Computed values

Compound; Space group; Theory; Remark; Theoretical DD-RSH-CAM band gap [eV]; expt.
Cu2InBSe4; I-4; DD-RSH-CAM; -; 2.35; -
sodalite-type Ca4Al6O13; -; DD-RSH-CAM; -; 8.01; -
Sr2SiS4; P2_1/m; DD-RSH-CAM; -; 4.79; band gap = 4.35 eV (monoclinic P21/m, powder, diffuse reflectance)
CdZn4S5; I-4; DD-RSH-CAM; -; 3.75; CdZn4S5 (alloy, F-43m): band gap = 3.25 eV (film, 190 nm, optical absorption)
La2W3O12; C2/c; DD-RSH-CAM; -; 6.94; -
chalcopyrite CuInSe2; -; DD-RSH-CAM; -; 1.33; band gap = 0.99 eV (chalcopyrite)
Pr3Si6N11; P4bm; DD-RSH-CAM; 4f levels left out; 4.65; -
NaTl3Se4; P4/mcc; DD-RSH-CAM; -; 1.63; -
Hg3TeI4; I-4m2; DD-RSH-CAM; -; 1.94; -
CuGa5Se8; P-42m; DD-RSH-CAM; -; 1.92; -
Rb4SnO4; P-1; DD-RSH-CAM; -; 6.04; -
InAl2N3; Cmc21; DD-RSH-CAM; -; 4.11; -
Lu2Be2SiO7; P-42_1m; DD-RSH-CAM; -; 8.53; -
GeSiSe3; P21/c; DD-RSH-CAM; -; 2.36; -
SnBrF; P4/nmm; DD-RSH-CAM; -; 3.24; -